Computed values

Task: estimate the PBE+D3(BJ) result for ReSSe (space group No. 2) (biaxially strained by +1% in the (001) plane).
Answer: calculated smallest direct gap 1.090 eV
Experimentally, unstrained ReSSe (alloy, P-1) has an optical gap of 1.39 eV (exciton peak in optical absorption).

Q: What does rev-vdW-DF2 give for O2Si (space group No. 9) ([010] axis strained uniaxially by -1.2%)?
A: The calculated smallest direct gap is 5.466 eV.
Measurements on unstrained O2Si (P42/mnm) find an optical gap of 8.75 eV (single crystal, 290 K, optical absorption threshold).

Q: What does HSE03 give for Lu4AlNbO10 (space group Cc) (+1.5% biaxial strain in the (001) plane)?
A: The calculated smallest direct gap is 4.899 eV.

Task: estimate the HSE06@PBE result for BrGa2P (space group No. 160).
Answer: calculated smallest direct gap 1.962 eV

Task: estimate the HSE06@PBE result for AlAs2In3P2 (space group No. 8) (biaxially strained by -1% in the (001) plane).
Answer: calculated smallest direct gap 1.384 eV

Task: estimate the HSE06 result for ferroelectric LiNbO3 (space group R3c).
Answer: calculated smallest direct gap 4.933 eV
Measurements on it find a smallest direct gap of 4.3 eV (single crystal, 298 K, direct transition).

Q: What does r2SCAN give for wurtzite GaP (space group P63mc) (+1.5% biaxial strain in the (0001) plane)?
A: The calculated smallest direct gap is 1.476 eV.
As measured, GaP (P63mc) has a band gap of 2.19 eV (nanostructure, film, 10 K, photoluminescence excitation).

Q: What does r2SCANh give for hexagonal GeO2?
A: The calculated smallest direct gap is 5.107 eV.
Experimentally, it has a band gap of 6.6 eV (hexagonal, quartz type).

Q: What does LDA give for a two-dimensional crystal of AsCd2I (lattice fixed to that of Cd2AsBr)?
A: The calculated smallest direct gap is 0.407 eV.

Q: What does r2SCAN+rVV10 give for HfO4Si (space group No. 65)?
A: The calculated smallest direct gap is 2.390 eV.

Task: estimate the PBE result for yttrium aluminum oxide (YAlO3) (space group No. 155) ([0001] axis strained uniaxially by -3%).
Answer: calculated smallest direct gap 4.061 eV

Q: What does PW91 give for strontium scandium zirconium oxide (SrSc2ZrO6) (space group No. 155)?
A: The calculated smallest direct gap is 3.110 eV.

Q: What does PBE+D3(BJ) give for AgBaFTe (space group No. 129)?
A: The calculated smallest direct gap is 1.628 eV.

Task: estimate the GW (G0W0@PBE) result for HSi (space group No. 164) (biaxially strained by -2% in the (0001) plane).
Answer: calculated smallest direct gap 3.406 eV

Task: estimate the AM05 result for barium strontium titanium oxide (Ba2SrTi3O9) (space group No. 99) (biaxially strained by -2.4% in the (001) plane).
Answer: calculated smallest direct gap 2.530 eV

Q: What does PBE+D3 give for BiSbSe2Te (space group No. 160) (biaxially strained by +2.4% in the (0001) plane)?
A: The calculated smallest direct gap is 0.275 eV.
Experimentally, unstrained BiSbSe2Te (alloy, R-3m) has a band gap of 0.26 eV (5 K, onset of infrared transmittance).

Task: estimate the HSE06@PBE result for CdZnSeTe (space group R3m) (-1.6% biaxial strain in the (0001) plane).
Answer: calculated smallest direct gap 1.375 eV

Task: estimate the r2SCAN result for La4Y2O9 (space group C2/m) (-1.5% biaxial strain in the (001) plane).
Answer: calculated smallest direct gap 4.340 eV

Q: What does HSE06@PBE give for cesium rubidium chloride (Cs3RbCl4) (space group No. 65) (biaxially strained by -1% in the (001) plane)?
A: The calculated smallest direct gap is 6.266 eV.

Task: estimate the HSE06@PBE result for tungsten molybdenum selenide (W3MoSe8) (space group No. 187).
Answer: calculated smallest direct gap 1.935 eV

Task: estimate the GLLB-SC result for a sheet of BiSbIBr5 (+2.25% biaxial strain in its plane).
Answer: calculated smallest direct gap 4.042 eV

Q: What does GW (G0W0@PBE) give for lanthanum tantalum oxide (LaTaO4) (space group No. 13)?
A: The calculated smallest direct gap is 5.981 eV.

Q: What does r2SCAN+rVV10 give for WMoS2Se2 (space group P3m1) (-1% biaxial strain in the (0001) plane)?
A: The calculated smallest direct gap is 1.162 eV.
When WMoS2Se2 (alloy, P63/mmc) is measured, the optical gap is 1.74 eV (nanostructure, UV-Vis absorbance).

Q: What does r2SCAN give for Al5As2P3 (space group No. 160)?
A: The calculated smallest direct gap is 2.631 eV.